DFT results

Q: What does PBE+D3(BJ) give for N substituting for S (N_S) (next to 3 Bi) in BiSb3S2Te4 in Cm, #8 (1-in-6 replacement)?
A: The substitution energy is 2.9 eV.

Q: What does HSE06 hybrid DFT give for P substituting for S (P_S) (site 2 of 2) in Mg3S2Se in P3m1, #156 (1-in-8 replacement)?
A: The theoretical widest gap near the Fermi level is 2.739 eV, the theoretical gap between filled and empty levels is 0.000 eV, the net spin moment of the cell is 1 μB and the largest spin moment on one atom is 0.334 μB.

Q: What does r2SCAN meta-GGA give for a neutral Zr vacancy (V_Zr) in γ-CuTi-type AgZr (32-site supercell)?
A: The mean outward shift of the defect site's first shell of neighbours is -0.076 Å and the largest shift of a host atom is 0.241 Å.

Q: What does HSE06@PBE give for a 2D slab of 1T-HfSe2 in P-3m1, #164 (1L)?
A: The theoretical band gap is 1.4 eV.
In the lab, HfSe2 (P-3m1) shows a band gap of 1.13 eV (n-type).

Task: estimate the MACE-MPA-0 (machine-learned potential) result for Y3LiS3Te2 in P-62m, #189.
Answer: volume 39 Å³ per atom

Q: What does GGA-PBE give for ferroelectric TaLiO3 in R3c, #161?
A: The volume is 11 Å³ per atom.
Measurements on TaLiO3 (R3c) find a volume of 10.56 Å³/atom (diffraction).

Task: estimate the GGA-PBEsol result for Au substituting for Pt (Au_Pt) in NiAs-type SnPt (1-in-16 replacement).
Answer: substitution energy 0.9 eV

Q: What does PBE+D3(BJ) give for a 2D slab of 2H-SnS2 (number of layers: 4)?
A: The mean distance to the nearest neighbour is 2.584 Å, the height between the outermost atoms is 20.42 Å and the mean spacing of the layers is 5.820 Å.

Q: What does GGA-PBE give for NbTaO5 in Cm, #8?
A: The theoretical widest gap near the Fermi level is 2.857 eV and the theoretical gap between filled and empty levels is 2.857 eV.

Q: What does r2SCAN meta-GGA give for a neutral In interstitial (In_i) in InRbS2 in I4/mcm, #140 (32-site supercell)?
A: The largest shift of a host atom is 1.392 Å.

Q: What does GGA-PBE give for a (110)-oriented Ru2NbTi surface in P4/mmm, #123 (6.5 Å thin film) (remark: doubtful)?
A: The density of states within about 0.2 eV of the Fermi level is 0.768 states/eV per atom.

Task: estimate the rVV10 result for a 2D slab of CrSiTe3 in R-3, #148 (number of layers: 3).
Answer: cleavage energy 0.4 J/m²